formula	symmetry	system	method	result	lab value
WMoTe4	Cm	-	rVV10	unit-cell parameter a 14.40 angstrom; lattice parameter b 3.605 angstrom; c-axis length 6.243 angstrom; ρ 8.183 g/cm^3; average nearest-neighbor distance 2.766 angstrom; conventional unit-cell parameter β 98.31 °	-
orthorhombic ordered Sn0.125Si0.375Ge0.5	Amm2	Bi at the Ge position (Bi_Ge) (next to 4 Si), -2.4% biaxial strain in the (010) plane (cubic {110}), 6.25% Bi substitution	DFT-PBE	unit-cell parameter a 3.969 angstrom; lattice parameter b 8.414 angstrom; c-axis length 11.26 angstrom; average distance from the dopant site to its 4 nearest neighbors 2.723 angstrom; change in average atomic volume 2.187 %	-
ferrite (Fe)	-	-	DFT-PBE	unit-cell parameter a 2.840 angstrom; ρ 8.096 g/cm^3; average nearest-neighbor distance 2.460 angstrom; minimum interatomic distance 2.460 angstrom	a = 2.866 Å (bcc, 293 K, high-purity iron), density 7.85 g/cm³ (bcc, 298 K)
tetragonal CaCuO2	P4/mmm	-	DFT-r2SCAN	unit-cell parameter a 3.834 angstrom; c-axis length 3.163 angstrom	a = 3.85, c = 3.16 Å (tetragonal)
SnGe6Si	P3m1	Sb substituting for Sn, 1 in 4	DFT-r2SCAN	unit-cell parameter a 4.065 angstrom; c-axis length 13.41 angstrom; average distance from the dopant site to its 4 nearest neighbors 2.636 angstrom; change in average atomic volume 0.454 %	-
hexagonal Ba4Nb2O9	P63/m	Ti at the Nb position (Ti_Nb), site fraction 1/4	DFT-PBEsol	unit-cell parameter a 6.042 angstrom; c-axis length 16.52 angstrom; average distance from the dopant site to its 3 nearest neighbors 1.842 angstrom; change in average atomic volume -0.893 %	-
monoclinic La2GaAlO6	C2/m	-	DFT (LDA)	unit-cell parameter a 9.293 angstrom; lattice parameter b 5.359 angstrom; c-axis length 5.408 angstrom	-
willemite-II Si3N4	I-43d	C at the N position (C_N), site fraction 1/16	DFT-PBEsol	unit-cell parameter a 6.483 angstrom; average distance from the dopant site to its 3 nearest neighbors 1.823 angstrom; change in average atomic volume 1.177 %	-
trigonal WSiC2	P3m1	Sc at the W position (Sc_W) (site 1 of 3), 8.33% Sc doping	DFT-r2SCAN	unit-cell parameter a 3.116 angstrom; c-axis length 16.62 angstrom; average distance from the dopant site to its 4 nearest neighbors 2.153 angstrom; change in average atomic volume 0.990 %	-
monoclinic ordered PbS0.875Se0.125	P2/m	Sb at the Pb position (Sb_Pb) (site 4 of 4), 12.5% Sb doping	DFT-r2SCAN	unit-cell parameter a 7.194 angstrom; lattice parameter b 4.248 angstrom; c-axis length 14.16 angstrom; average distance from the dopant site to its 6 nearest neighbors 2.859 angstrom; change in average atomic volume -0.921 %	-
Ga2Al2SbAs3	Amm2	-	DFT-PBEsol	unit-cell parameter a 4.091 angstrom; lattice parameter b 8.191 angstrom; c-axis length 11.57 angstrom	-
InSb3Te6	-	Bi at the Te position (Bi_Te) (site 5 of 6) in a sheet, site fraction 1/12	DFT-PBEsol	unit-cell parameter a 4.213 angstrom; lattice parameter b 7.283 angstrom; distance between the outermost atomic planes 7.465 angstrom; average distance from the dopant site to its 3 nearest neighbors 2.990 angstrom; relative variation of the area per atom -0.783 %	-
trigonal ordered Mg0.25Zn0.75O	P3m1	Li at the Zn position (Li_Zn) (site 2 of 3), doped at 1 in 12, biaxially strained by -2% in the (0001) plane	DFT-PBEsol	unit-cell parameter a 3.186 angstrom; c-axis length 10.51 angstrom; average distance from the dopant site to its 4 nearest neighbors 1.955 angstrom; change in average atomic volume -0.651 %	-
trigonal ordered In0.5Al0.5Sb	P3m1	-	DFT-PBEsol	unit-cell parameter a 4.487 angstrom; c-axis length 21.94 angstrom	-
tetragonal ordered In0.8Al0.2Sb	I-4	-	DFT-PBE	unit-cell parameter a 10.35 angstrom; c-axis length 6.553 angstrom; ρ 5.177 g/cm^3; average nearest-neighbor distance 2.786 angstrom; average distance from Sb to its 4 nearest neighbors 2.838 angstrom	-
trigonal NbWS2Te2	P3m1	I at the Te position (I_Te) (next to 3 W), site fraction 1/8	PBE+D3(BJ)	unit-cell parameter a 3.395 angstrom; c-axis length 12.76 angstrom; change in average atomic volume -0.775 %	-
alpha-quartz GeO2	P3221	-	DFT-PBEsol	unit-cell parameter a 4.988 angstrom; c-axis length 5.693 angstrom	a = 4.987, c = 5.652 Å (alpha-quartz type, 300 K, diffraction)
tetragonal ordered AlAs0.8Sb0.2	I-4	Si at the Sb position (Si_Sb), site fraction 1/4	DFT-PBE	unit-cell parameter a 9.185 angstrom; c-axis length 5.807 angstrom; average distance from the dopant site to its 4 nearest neighbors 2.453 angstrom; change in average atomic volume -1.100 %	-
LiNa2CuSe2	P-6m2	-	DFT-PBEsol	unit-cell parameter a 4.148 angstrom; c-axis length 7.906 angstrom	-
AlB2-type NbB2	P6/mmm	-	DFT-r2SCAN	unit-cell parameter a 3.101 angstrom; c-axis length 3.325 angstrom	a = 3.086, c = 3.306 Å (AlB2 type, X-ray diffraction)
rhombohedral ZnSiN2	R-3m	-	DFT-PBEsol	unit-cell parameter a 2.824 angstrom; c-axis length 14.87 angstrom; ρ 5.890 g/cm^3; average nearest-neighbor distance 1.988 angstrom; minimum interatomic distance 1.920 angstrom	-
monoclinic BiSb3Se3Te3	Cm	-	PBE+D3(BJ)	unit-cell parameter a 7.237 angstrom; lattice parameter b 4.177 angstrom; c-axis length 19.48 angstrom	-
hexagonal Mn3Ni3AsP2	P-6	-	DFT-PBEsol	unit-cell parameter a 5.882 angstrom; c-axis length 3.424 angstrom	-
monoclinic TiMo2VTe8	Pm	-	PBE+D3(BJ)	unit-cell parameter a 6.435 angstrom; lattice parameter b 3.441 angstrom; c-axis length 12.98 angstrom; ρ 7.576 g/cm^3; average nearest-neighbor distance 2.710 angstrom; conventional unit-cell parameter β 90.69 °	-
rhombohedral LiGaTe2	R3m	Hg at the Li position (Hg_Li), 7.69% Hg doping	DFT-PBE	unit-cell parameter a 4.432 angstrom; c-axis length 21.83 angstrom; average distance from the dopant site to its 4 nearest neighbors 2.882 angstrom; change in average atomic volume 1.029 %	-
orthorhombic Fe2AlB2	Cmmm	N at the B position (N_B), 10% N doping	DFT-PBEsol	unit-cell parameter a 2.853 angstrom; lattice parameter b 10.95 angstrom; c-axis length 2.899 angstrom; average distance from the dopant site to its 2 nearest neighbors 1.454 angstrom; change in average atomic volume 1.808 %	-
monoclinic CoNiCu2	Cm	-	DFT-PBE	unit-cell parameter a 8.395 angstrom; lattice parameter b 2.500 angstrom; c-axis length 8.809 angstrom	-
hexagonal MoSSe	P-6m2	P at the S position (P_S), 25% P doping	PBE+D3(BJ)	unit-cell parameter a 3.217 angstrom; c-axis length 12.16 angstrom; average distance from the dopant site to its 3 nearest neighbors 2.435 angstrom; change in average atomic volume -1.324 %	-
tetragonal HfSiO4	I41/amd	Sb at the Si position (Sb_Si), site fraction 1/8	DFT-PBE	unit-cell parameter a 6.675 angstrom; c-axis length 6.141 angstrom; average distance from the dopant site to its 4 nearest neighbors 1.959 angstrom; change in average atomic volume 3.003 %	-
trigonal AgCuAl3	P3m1	-	DFT-r2SCAN	unit-cell parameter a 4.219 angstrom; c-axis length 5.207 angstrom	-
α-AlF3	R-3c	-	DFT-PBEsol	unit-cell parameter a 4.941 angstrom; c-axis length 12.58 angstrom	a = 4.92, c = 12.48 Å (D0_14)
NbWS3Se	P1	Br substituting for Se (next to 2 Nb and 1 W), 1 in 4	r2SCAN+D3(BJ)	unit-cell parameter a 3.281 angstrom; lattice parameter b 5.698 angstrom; c-axis length 12.80 angstrom; average distance from the dopant site to its 3 nearest neighbors 2.622 angstrom; change in average atomic volume -0.163 %	-